{"formula": "Hf4In2C3Bi2", "sg": "P-3m1", "xc": "r2SCAN+rVV10", "mean atomic volume [Å3/atom]": 19}
{"formula": "triclinic Ca4Ni11FeO16", "sg": "P-1, triclinic", "xc": "r2SCAN+U", "mean atomic volume [Å3/atom]": 10}
{"formula": "monoclinic K2Ge2O5", "sg": "P2_1/c, monoclinic", "xc": "r2SCAN", "mean atomic volume [Å3/atom]": 18}
{"formula": "hexagonal CsHfV12Sn7Sb7", "sg": "P-6m2, hexagonal", "xc": "r2SCAN+rVV10", "mean atomic volume [Å3/atom]": 21}
{"formula": "tetragonal Li4MoFe8", "sg": "I4/m, tetragonal", "xc": "r2SCAN", "mean atomic volume [Å3/atom]": 13}
{"formula": "monoclinic P15S2", "sg": "Pc, monoclinic", "xc": "r2SCAN+rVV10", "mean atomic volume [Å3/atom]": 21}
{"formula": "HfTi2TaNbC5", "sg": "Cm", "xc": "r2SCAN", "mean atomic volume [Å3/atom]": 11}
{"formula": "Cu2SiO3", "sg": "P2221", "xc": "r2SCAN", "mean atomic volume [Å3/atom]": 16}
{"formula": "tetragonal Fe4Pt3Au", "sg": "I4/mmm, tetragonal", "xc": "r2SCAN", "mean atomic volume [Å3/atom]": 14}
{"formula": "MgScTi2CN3", "sg": "R3m", "xc": "r2SCAN", "mean atomic volume [Å3/atom]": 10}
{"formula": "NaUO3", "sg": "Pnma", "xc": "r2SCAN", "mean atomic volume [Å3/atom]": 14, "experiment": "volume 14.11 Å³/atom (diffraction)"}
{"formula": "rhombohedral SnBiSbTe", "sg": "R3m, rhombohedral", "xc": "r2SCAN+rVV10", "mean atomic volume [Å3/atom]": 33}
{"formula": "tetragonal Ni2Pt9CuZn3Al", "sg": "P4/mmm, tetragonal", "xc": "r2SCAN", "mean atomic volume [Å3/atom]": 14}
{"formula": "orthorhombic TiMnSb", "sg": "Pnma, orthorhombic", "xc": "r2SCAN", "mean atomic volume [Å3/atom]": 18}
{"formula": "SrBe2P2", "sg": "I4/mmm", "xc": "HSE06", "mean atomic volume [Å3/atom]": 17}
{"formula": "K3GaWN4", "sg": "Pnna", "xc": "PBEsol", "mean atomic volume [Å3/atom]": 18}
{"formula": "rhombohedral Y2GeTe4", "sg": "R-3m, rhombohedral", "xc": "r2SCAN+rVV10", "mean atomic volume [Å3/atom]": 32}
{"formula": "orthorhombic CuAlSn2P4", "sg": "Pmn2_1, orthorhombic", "xc": "r2SCAN+rVV10", "mean atomic volume [Å3/atom]": 22}
{"formula": "orthorhombic TlAlHf2O7", "sg": "Cmcm, orthorhombic", "xc": "r2SCAN+rVV10", "mean atomic volume [Å3/atom]": 11}
{"formula": "orthorhombic TiO(NO3)2", "sg": "Fdd2, orthorhombic", "xc": "r2SCAN+U+rVV10", "mean atomic volume [Å3/atom]": 11}
{"formula": "hexagonal Sc2CoAl3", "sg": "P6_3/mmc, hexagonal", "xc": "r2SCAN", "mean atomic volume [Å3/atom]": 16}
{"formula": "orthorhombic Cs3Li2CuTe3", "sg": "Pmmn, orthorhombic", "xc": "HSE06+D3", "mean atomic volume [Å3/atom]": 31}
{"formula": "rhombohedral K2Ti5N7", "sg": "R-3m, rhombohedral", "xc": "r2SCAN", "mean atomic volume [Å3/atom]": 11}
{"formula": "Cu2Ti5O12", "sg": "P21/c", "xc": "r2SCAN+U+rVV10", "mean atomic volume [Å3/atom]": 10}
{"formula": "trigonal Ni9Pt4SiTe25", "sg": "P3, trigonal", "xc": "r2SCAN", "mean atomic volume [Å3/atom]": 24}
{"formula": "orthorhombic Ga2O3", "sg": "Pnma, orthorhombic", "xc": "r2SCAN", "mean atomic volume [Å3/atom]": 10, "experiment": "Ga2O3 (C2/m): volume 10.44 Å³/atom (273 K, diffraction)"}
{"formula": "orthorhombic Sr2NiO3", "sg": "Immm, orthorhombic", "xc": "r2SCAN+rVV10", "mean atomic volume [Å3/atom]": 14}
{"formula": "Ta3C2As2", "sg": "P-3m1", "xc": "r2SCAN", "mean atomic volume [Å3/atom]": 15}
{"formula": "Zr2GeSiSe2", "sg": "P21/m", "xc": "r2SCAN", "mean atomic volume [Å3/atom]": 19}
{"formula": "monoclinic KPb5AlO12", "sg": "C2/m, monoclinic", "xc": "r2SCAN", "mean atomic volume [Å3/atom]": 15}
{"formula": "triclinic MoSn15Ge8Si7As", "sg": "P1, triclinic", "xc": "r2SCAN", "mean atomic volume [Å3/atom]": 28}
{"formula": "tetragonal Co2Pd3", "sg": "I4/mmm, tetragonal", "xc": "r2SCAN", "mean atomic volume [Å3/atom]": 14}